We ran rVV10 on C27H20OS2 [#2] and found that its formation energy from the elements is -0.1 eV per atom.
We ran GAM on Co3Ni3Cu [#8] (remark: doubtful: it includes the strain energy of another functional's geometry) and found that its formation energy from the elements is 0.1 eV per atom.
When LiLa2RuO6 [#12] ((001) biaxial strain, ε = -3.6%) is calculated with r²SCAN, the magnetic moment per atom is 0.3 Bohr magnetons per atom.
We ran GGA-PBEsol on LuWO4 [#15] and found that its electronic density of states near the Fermi level (within about 0.4 eV) is 0.470 states/eV per atom.
When Ta2Ir5RuSi4 [#139] is calculated with r2SCAN+SOC, the volume is 14 Å^3/atom.
We ran r²SCAN on La4SnPbO10 [#10] (+3% uniaxial deformation along [010]) and found that its volume is 14 Å^3/atom.
When NaCl-type neptunium monoselenide is calculated with DFT-LDA, the second-order elastic constant C12 is 2.96 GPa, the second-order elastic constant C44 is 15.79 GPa, the largest on-site spin moment is 3.456 μ_B and the νH is 0.297. Experimentally, NpSe (Fm-3m) has an ordered moment of 1.3 μB (for Np).
We ran MACE-MPA-0 (machine-learned potential) on CeCu2Si2 [I4/mmm] (at 4 GPa) and found that its volume is 16 Å^3/atom. As measured, CeCu2Si2 (I4/mmm) at ambient pressure has a volume of 16.59 Å³/atom (198 K, diffraction).